When cubic Sr2MgWO6 is calculated with DFT-PBE, the calculated band gap is 2.9 eV. Measurements on Sr2MgWO6 (I4/m) find an optical gap of 3.6 eV (at room temperature, from the onset of optical absorption).
When monoclinic CoPt3Ge2Si2 in #6 is calculated with DFT-r2SCAN, the mean atomic volume is 15 Å^3/atom.
We ran DFT-PBE on a sheet of GeAsSe (+1% uniaxial strain in its plane, at right angles to a shortest lattice vector) and found that its EA is 3.9 eV.
When wurtzite AlN in P63mc is calculated with DFT-PBEsol, the calculated band gap is 4.0 eV. As measured, it has a band gap of 6.3 eV (wurtzite, 298 K).
We ran DFT-r2SCAN on tetragonal Al in #141 and found that its D_calc is 2.395 g/cc, its mean nearest-neighbour distance is 2.710 angstrom, its unit-cell edge length a is 5.248 angstrom, its lattice parameter c is 2.718 angstrom and its average distance from the Al site to its 6 nearest neighbors is 2.713 angstrom. Measurements on Al (fcc, Fm-3m) find a density of 2.697 g/cm³.
When tetragonal HgBa2FeO4 in #123 is calculated with DFT-PBEsol, the D_calc is 6.809 g/cc, the mean nearest-neighbour distance is 2.229 angstrom, the unit-cell edge length a is 3.897 angstrom, the lattice parameter c is 9.558 angstrom and the average distance from the Fe site to its 4 nearest neighbors is 1.903 angstrom.
When Ni2InSb in P21 is calculated with DFT-PBE, the unit-cell edge length a is 5.164 angstrom, the lattice parameter b is 5.065 angstrom, the lattice parameter c is 5.301 angstrom, the D_calc is 8.546 g/cc, the mean nearest-neighbour distance is 2.595 angstrom and the conventional unit cell angle β is 97.24 degrees.
When TaTiV2O8 in Cm is calculated with LDA+U, the net magnetic moment μ is 0.2 Bohr magnetons per atom.
When 1T-TiSe2 in P-3m1 is calculated with PBE+D3(BJ), the N(E) within ~0.2 eV of EF is 0.313 states/eV per atom and the mean carrier speed at the Fermi energy is 4.182 10⁵ m/s.
We ran PET-OMat-S (machine-learned potential) on rhombohedral Hg2STe in #160 (lattice fixed to that of Cd2STe) (remark: without LO-TO splitting) and found that its highest-frequency Γ mode without LO–TO splitting is 230 cm^-1.
When trigonal Ge2V2Te5 in #164 (P-3m1 ordered phase, 43% dissimilar pairs) is calculated with r2SCAN+rVV10 (remark: doubtful: it includes the strain energy of another functional's geometry), the formation enthalpy is -0.2 eV per atom.
We ran DFT-PBEsol on double perovskite LiLa2TaO6 and found that its mean atomic volume is 13 Å^3/atom.
We ran DFT-PBEsol on orthorhombic In3GaAs4 in #25 (biaxial ε∥ = +1%, (001) plane) and found that its mean atomic volume is 27 Å^3/atom.
When YGaAl2O6 in R32 (+2% biaxial strain in the (0001) plane) is calculated with DFT-PBE, the elastic strain energy is 9.617 meV per atom and the mean in-plane stress σ∥ (positive = tensile) is 7.363 GPa.
When monoclinic In2GaAlP4 in #8 (biaxial ε∥ = -3%, (001) plane) is calculated with DFT-PBEsol (remark: doubtful), the one-third of the trace of the high-frequency dielectric tensor is 10.19 and the n∞ (orientational average) is 3.191.
When tetragonal K2NiO2 in #139 (biaxial ε∥ = -2.4%, (001) plane) is calculated with DFT-PBEsol, the unit-cell edge length a is 3.824 angstrom, the lattice parameter c is 12.79 angstrom, the D_calc is 2.999 g/cc, the mean nearest-neighbour distance is 2.099 angstrom, the shortest bond length from K to its first coordination sphere is 2.719 angstrom and the maximum distance from K to its first-shell neighbors is 2.742 angstrom. As measured, unstrained K2NiO2 (I4/mmm) has a = 3.953, c = 12.838 Å (diffraction).
When orthorhombic SnSrTi2O6 in #38 is calculated with DFT-PBEsol, the D_calc is 5.445 g/cc, the mean nearest-neighbour distance is 1.979 angstrom, the unit-cell edge length a is 7.758 angstrom, the lattice parameter b is 5.540 angstrom, the lattice parameter c is 5.649 angstrom and the average distance from the Sn site to its 12 nearest neighbors is 2.812 angstrom.
When cubic VGe3 in #223 (-0.75% [111] uniaxial strain) is calculated with DFT-PBEsol, the unit-cell edge length a is 5.015 angstrom, the D_calc is 7.078 g/cc, the mean nearest-neighbour distance is 2.579 angstrom, the shortest bond length from Ge to its first coordination sphere is 2.508 angstrom, the maximum distance from Ge to its first-shell neighbors is 3.078 angstrom and the ⟨ε⊥⟩ is 0.390 %.
We ran DFT-PBEsol on an ultrathin sheet of BiSbSTe2 and found that its calculated band gap is 1.1 eV.
When wurtzite SiC (biaxial ε∥ = -1%, (11-20) plane) is calculated with DFT-PBEsol, the (11-20) out-of-plane strain is 0.368 %.
We ran revPBE on rhombohedral Co3PdNi3 in #146 and found that its calculated band gap is 0.0 eV.
We ran SCAN on hcp Au in #194 and found that its N(E) within ~0.2 eV of EF is 0.285 states/eV per atom and its mean carrier speed at the Fermi energy is 13.57 10⁵ m/s.
When trigonal NbMoS2Se2 in #156 is calculated with LAK (remark: doubtful: it includes the strain energy of another functional's geometry), the formation enthalpy is -0.9 eV per atom.
When orthorhombic SnF2Br2 in #65 (biaxial ε∥ = +2.4%, (010) plane) is calculated with rVV10, the lowest zone-centre optic mode frequency (negative when imaginary) is 42.06 cm^-1.
When tetragonal Pd2Co3 in #139 is calculated with DFT-r2SCAN, the N(E) within ~0.2 eV of EF is 0.795 states/eV per atom, the spin polarization near EF is -62.23 % and the largest atomic spin magnetic moment is 2.090 μB.
When tetragonal CeNi2Ga2 in #139 is calculated with DFT-r2SCAN (remark: doubtful), the largest atomic spin magnetic moment is 0.840 μB.
We ran DFT-PBEsol on monoclinic InGa3O6 in #8 and found that its formation enthalpy is -1.8 eV per atom.
We ran DFT-r2SCAN on cubic Laves phase NbCr2 (biaxial ε∥ = +2.4%, (001) plane) and found that its N(E) within ~0.2 eV of EF is 0.905 states/eV per atom.
When willemite-II Si3N4 (at 12 GPa) is calculated with GFN1-xTB (tight binding), the calculated lowest direct bandgap is 5.045 eV. As measured, Si3N4 (γ, spinel, Fd-3m) at ambient pressure has a band gap of 5.05 eV (direct).
We ran PET-MAD-S 1.6+D3(BJ) (machine-learned potential) on a sheet of GaOCl and found that its in-plane ⟨Y2D⟩ is 116.7 N/m.
We ran PET-OMAD-S (machine-learned potential) on hexagonal La2Sc2Si3 in #187 and found that its mean atomic volume is 28 Å^3/atom.
When trigonal ReTe2 in #164 is calculated with LAK (remark: doubtful: it includes the strain energy of another functional's geometry), the total energy per atom referenced to the 2H (trigonal prismatic) polymorph is -17.22 meV per atom.